As measured, C9H9ClN2O2 (P-1) has a volume of 10.20 Å³/atom (298 K, diffraction). At the r2SCAN+D3(BJ) level, C9H9ClN2O2 (P-1) shows a volume of 9.6 Å³/atom. According to PBEsol+SOC, Ba2LaSbO6 (Fm-3m) has a calculated smallest direct gap of 4.139 eV. At the MEAM (force field) level, V5Ni (P63/mmc) (+1.8% shear strain between [1-100] and [0001]) shows an energy relative to the unstrained cell of 0.180 meV/atom and a shear stress of 0.235 GPa. At the DSH level, GaCl3 (P-1) (at 2 GPa) shows a calculated band gap of 6.75 eV. Experimentally, VO (face-centred cubic, Fm-3m) has a formation enthalpy of -431.8 kJ/mol (298 K). At the r2SCAN level, VO (R-3m) (started as R-3m) shows an energy of formation of -1.84 eV/atom. According to PET-OMat-S (machine-learned potential), ScTiMn2Cu8Ga4 (I4/mmm) has a bulk modulus of 117 GPa. At the r2SCAN+D3(BJ) level, HfSnS2Te2 (P-3m1) (-2% biaxial strain in the (0001) plane) shows a density of states within about 0.2 eV of the Fermi level of 0.190 states/eV per atom and a mean in-plane stress, positive in tension of -2.689 GPa. At the r2SCAN level, MoWPt4 (C2/m) (+0.8% biaxial strain in the (100) plane) shows a lattice constant a of 4.812 Å, a lattice constant b of 8.380 Å, a lattice constant c of 4.869 Å, a density of 19.11 g/cm³, a mean distance to the nearest neighbour of 2.742 Å and a shortest distance from Pt to its first shell of neighbours of 2.726 Å. At the PBEsol level, CuIn4GaO8 (F-43m) (remark: doubtful: the average over energy may be far from the value at the Fermi level itself, and can even change the other way) shows a density of states within about 0.4 eV of the Fermi level of 0.395 states/eV per atom and a spin polarisation near the Fermi level of -33.28 %. At the LDA level, KAuSe2O8 (P-1) (on the lattice of KAuS2O8) shows a mean electron mass of 2.40 m_e. At the AM05 level, Hf3Al (Pm-3n) shows a lowest optical phonon at the zone centre (negative if imaginary) of 84.27 cm⁻¹. At the v2-sregTM level, Rb2UBr6 (Fm-3m) (+3% biaxial strain in the (001) plane) shows a net moment of 0.22 μB/atom. At the PET-OMAD-S (machine-learned potential) level, Ag12Zn3Sn (P4/mmm) shows a shear modulus (Hill average) of 29.89 GPa, a Young's modulus (Hill average) of 81.92 GPa, an elastic constant C11 of 131.8 GPa, an elastic constant C12 of 92.00 GPa, an elastic constant C13 of 93.12 GPa and an elastic constant C33 of 128.4 GPa. According to r2SCAN, antiperovskite Li3SeH (remark: doubtful) has a volume of 12.0 Å³/atom. According to optB88-vdW, minium (Pb3O4) (-3.6% uniaxial strain along [110]) has a hole mass (harmonic mean over directions) of 1.033 m_e. When LaGaO3 (Pnma) is measured, the band gap is 4.4 eV. At the HSE06 level, LaGaO3 (Pm-3m) shows a calculated band gap of 4.77 eV. Experimentally, unstrained MnAlGe (P4/nmm) has a band gap of 0 eV (metallic, no gap). At the TASK level, C38-type MnAlGe (-0.5% uniaxial strain along [100]) shows a calculated band gap of 0.00 eV. According to SOGGA, Ba2CaRuSe6 (I4/m) (+1.2% biaxial strain in the (001) plane) has a density of states within about 0.2 eV of the Fermi level of 0.702 states/eV per atom, a spin polarisation near the Fermi level of -27.08 % and a largest spin moment on one atom of 0.418 μB. At the BLYP level, VMoNi8 (P4/m) shows a calculated band gap of 0.00 eV. At the HSE12s level, Cu2MoCl6 (R-3) shows a largest spin moment on one atom of 1.793 μB. At the PBEsol level, Cs2RbNbOF5 (I4mm) (remark: doubtful: a missing or small moment may come from starting with too little spin, or none) shows an energy of formation of -2.80 eV/atom. According to r2SCAN, Ba4AsI5 (Immm) has an energy of formation of -2.04 eV/atom. At the BLYP level, CoAu2AgIn2 (R3m) (on the lattice of PdAu2AgIn2) shows a net moment of 0.26 μB/atom. At the HSE06 level, Ag2HgGeS2Se2 (Fmm2) shows a calculated smallest direct gap of 0.859 eV. At the HSE06 level, Gd2CrO6 (I-42m) (on the lattice of Gd2MoO6) shows a largest spin moment on one atom of 6.848 μB. According to r2SCAN+rVV10, Mn6Fe3Co2Ni (Cm) (+1.5% biaxial strain in the (001) plane) has a density of states within about 0.4 eV of the Fermi level of 1.300 states/eV per atom. In experiments on unstrained Mn4Si7 (P-4c2), the volume is 12.16 Å³/atom (diffraction). At the TM level, higher manganese silicide Mn4Si7 (-0.8% uniaxial strain along [001]) shows a volume of 11.5 Å³/atom. At the r2SCAN+rVV10 level, Zr3MoSe2Te6 (P2/m) shows a mean distance from the Mo site to its 6 nearest neighbours of 2.797 Å. According to MACE-MPA-0 (machine-learned potential), TmAgSe2 (P-421m) has a shear modulus (Hill average) of 26.89 GPa, a Young's modulus (Hill average) of 68.17 GPa, an elastic constant C11 of 80.29 GPa, an elastic constant C12 of 34.80 GPa, an elastic constant C13 of 33.82 GPa and an elastic constant C33 of 74.99 GPa. According to r2SCAN, Ti3Au5 (P4/mmm) (+0.75% shear strain between [001] and [100]) has a net moment of 0.30 μB/atom. According to RPA@r2SCAN, HfCr2N (Cmmm) has an energy of formation of -0.49 eV/atom. At the PET-OMat-S (machine-learned potential) level, SrCaNb2O6 (Pmn21) (+2.25% uniaxial strain along [010], other dimensions held) shows an energy relative to the unstrained cell of 4.881 meV/atom and a uniaxial stress, positive in tension of 5.167 GPa.